First-principles data

Hf₆Sb₂As, film with its surfaces parallel to the (101̄0) planes, approximately 13 Å thick, indexed in the ordered unit cell, with Nb on the outermost Hf sites by MGGAC => density of states within about 0.2 eV of the Fermi level 0.652 states/eV per atom
HoH₃O₃ (P6₃/m, no. 176), (0001) facet, 3.5 Å thick film by HSE06 (remark: doubtful: the cells may be in different spin or electronic states, so their differences needn't come from the stated change) => computed band gap 5.64 eV
Cu9CoSb2 (P-3m1) by TM => spin polarisation near the Fermi level -46.70 %, largest spin moment on one atom 1.487 μB
Nb2WS6 (C2/m), sheet, 1 layer by rVV10 => work function 5.68 eV
K2NaInBr4 (P2/m), Tl substituting for In, 1 in 4 by PBEsol => substitution energy -0.42 eV
ordered Mg₂Si₀.₂₅Sn₀.₇₅ (Pm3̄m, no. 221) by HSE06 => computed widest gap near the Fermi level 0.332 eV, computed gap between filled and empty levels 0.332 eV
LaCoGeN (P4/nmm, no. 129), (100) facet, 9.6 Å thick film by HSE06 => density of states within about 0.2 eV of the Fermi level 0.315 states/eV per atom
ordered Sn₀.₁₂₅Ge₀.₈₇₅Te (Pm, no. 6), neutral missing Te atom (site 3 of 6), vs. pure elements, 32 atoms/cell by HSE06 (remark: doubtful: it includes the strain energy of another functional's geometry) => defect formation energy 2.13 eV
Sr10Si10O (C2/m), Ba substituting for Sr (14-fold site), 1 in 20 by HSE06 => substitution energy 0.74 eV
Sc₆Ag₅Bi (C2/m, no. 12), Lu-for-Sc substitution (next to 6 Ag, 2 Bi and 6 Sc), sublattice concentration 1/12 by PBEsol => substitution energy 0.05 eV
La₂NiGa₆ (Fm3̄m, no. 225), (111) facet, 5.1 Å thick film by HSE06 => work function 2.96 eV
Zr₃Ga₅ (Cmcm, no. 63) by vdW-DF2 => density of states within about 0.4 eV of the Fermi level 0.429 states/eV per atom
KAg₃Te₂ (C2/m, no. 12), (110) facet, 8.6 Å thick film by r2SCAN => mean distance to the nearest neighbour 2.858 Å, distance between the film's outermost nuclei 7.485 Å, shortest distance between two atoms 2.619 Å
ordered PbSe₀.₇₅Te₀.₂₅ (Cmmm, no. 65), Sb-for-Te substitution, sublattice concentration 1/4 by r2SCAN => lattice constant a 8.853 Å, lattice constant b 12.54 Å, lattice constant c 4.405 Å, mean distance from the doped site to its 6 nearest neighbours 3.123 Å, change in volume per atom -0.761 %
SrRu2O6 (P-31m), C substituting for O, 16.7% C by HSE06 => computed widest gap near the Fermi level 0.466 eV [observed: undoped SrRu2O6 (P-31m): band gap = 0.4 eV (single crystal, 10 K, Ru L3 RIXS)]
ordered Ta₀.₈Nb₀.₂ (I4/m, no. 87) by PET-OMat-S (machine-learned potential) => volume 18.3 Å³ per atom